Formula, Symmetry, System, Functional, Remark, Result, expt.
Sc7V2Te2, Imm2, -, DFT (PBEsol), -, density 4.629 g/cm3; average nearest-neighbor distance 2.784 angstrom; lattice parameter along the a axis 3.720 angstrom; b lattice parameter 14.64 angstrom; lattice constant c 8.849 angstrom; average distance from the V site to its 7 nearest neighbors 2.776 angstrom, -
tetragonal LiO₂Br, "P4₂/ncm, No. 138", -, HSE06+D3, -, lattice parameter along the a axis 4.841 angstrom; lattice constant c 9.775 angstrom; density 3.446 g/cm3; average nearest-neighbor distance 1.791 angstrom; minimum first-shell coordination distance d_min of Li 1.975 angstrom; maximum first-shell bond length around lithium 1.975 angstrom, -
trigonal RbFeO₆I, "P312, No. 149", at p = 20 GPa, MACE-MPA-0 (machine-learned potential), doubtful: it relaxed to a cell whose proportions differ from the given one's by over 8%, average volume per atom 12.5 Å3/atom, -
Mg2Ti2Ir2InAl, P-4m2, -1% biaxial strain in the (001) plane, DFT-LDA, -, computed electronic band gap 0.73 eV, -
Li3TaO4, I-43m, -, HSE06 hybrid DFT, -, average volume per atom 9.3 Å3/atom, Li3TaO4 (C2/c): volume 9.39 Å³/atom (diffraction)
cubic intermetallic TaRuCoGa, "F-43m, No. 216", +1% isotropic strain within the (111) plane, OFR2, -, DOS near EF (about ±0.2 eV) 0.374 states/eV per atom; average vF 3.335 10⁵ m/s; spin polarisation near the Fermi level 98.48 %; largest on-site spin moment 0.937 μB; strain energy Es 3.221 meV/atom; direction-averaged in-plane stress σip (positive for tension) 4.226 GPa, -
tetragonal In₃Ga₂N₄As, "I-4m2, No. 119", -, r2SCAN meta-GGA, -, computed electronic band gap 0.00 eV, -
B1 RbF, -, -, DFT (PBEsol), -, static dielectric constant 6.8, static permittivity 6.2 (rock-salt)
cubic intermetallic CoPt₇, "Fm-3m, No. 225", -, DFT-LDA, -, computed electronic band gap 0.00 eV, -
tetragonal intermetallic Sc₅Fe₄Pd, "P4/mmm, No. 123", -, MACE-MPA-0 (machine-learned potential), doubtful: it relaxed to a cell whose proportions differ from the given one's by over 8%, average volume per atom 16.0 Å3/atom, -
hexagonal CaPdO₃ (calcium palladium oxide), "P6₃/mmc, No. 194", at p = 12 GPa, HSE06 hybrid DFT, -, ΔV/V0 -9.082 %, -
C20Cl14N4, P-1, at 3 GPa, rVV10, -, average volume per atom 14.6 Å3/atom, -
orthorhombic Ag₂InSbSe₄, "Cmme, No. 67", -, DFT (PBEsol), -, DOS near EF (about ±0.4 eV) 0.276 states/eV per atom; energy relative to the I-4m2 ordering 1.838 meV/atom, -
rhombohedral Co₄Al₃Si (cobalt aluminum silicide), "R3, No. 146", strained +1.8% in shear between [1-100] and [0001], PET-OMat-S (machine-learned potential), -, strain energy Es 0.991 meV/atom; σ_shear 1.507 GPa, -
tetragonal intermetallic FeGa₃, "P4₂/mnm, No. 136", uniaxially strained by -1.5% along [100], r2SCAN meta-GGA, -, computed minimum direct energy gap 0.870 eV, -
MgSnSeTe, P63mc, on the lattice of CdSnSeTe, LC-ωPBE, -, computed minimum direct energy gap 5.699 eV, -
triclinic ZnIn₂S₂TeSe, "P1, No. 1", -, r2SCAN meta-GGA, -, CBM effective mass 0.17 mₑ, -
trigonal Co₂Ga₂Ge (cobalt gallium germanide), "P-3m1, No. 164", +2% isotropic strain within the (0001) plane, r2SCAN meta-GGA, -, lattice parameter along the a axis 4.031 angstrom; lattice constant c 4.856 angstrom; density 8.019 g/cm3; average nearest-neighbor distance 2.418 angstrom; minimum first-shell coordination distance d_min of Ge 2.418 angstrom; maximum first-shell bond length around germanium 2.418 angstrom, -
tetragonal Ag₂AlGaSe₄ (silver aluminum gallium selenide), "I-4, No. 82", +1.6% isotropic strain within the (001) plane, r2SCAN meta-GGA, -, directionally averaged hole effective mass (harmonic mean) 0.393 mₑ; strain energy Es 1.920 meV/atom; direction-averaged in-plane stress σip (positive for tension) 0.785 GPa, -
tetragonal Ba₂Cd₂As₂O, "I4/mmm, No. 139", -, MACE-MPA-0 (machine-learned potential), -, ΔHf -0.98 eV atom⁻¹, -
orthorhombic Mg₅BeNiSe₈ (magnesium beryllium nickel selenide), "Immm, No. 71", -, r²SCAN+rVV10, -, ΔHf -1.02 eV atom⁻¹, -
HfCr3Al2C2, P3m1, -, r2SCAN meta-GGA, -, average volume per atom 12.2 Å3/atom, -
Ti3MoCu2, P-3m1, -, PET-OMat-S (machine-learned potential), -, C44 29.53 GPa; νH 0.386; isotropic aggregate VP 5.189 km s⁻¹; vt (polycrystal) 2.238 km s⁻¹; Debye temperature from elastic constants 306.0 K, -
Heusler MnCo₂Ge, -, +2% isotropic strain within the (111) plane, HSE06 hybrid DFT, -, DOS near EF (about ±0.2 eV) 0.598 states/eV per atom; spin polarisation near the Fermi level -48.74 %; largest on-site spin moment 3.744 μB; strain energy Es 4.698 meV/atom; direction-averaged in-plane stress σip (positive for tension) 3.149 GPa, "unstrained MnCo2Ge (Fm-3m): ordered moment 3.25 μB (for Mn, XMCD)"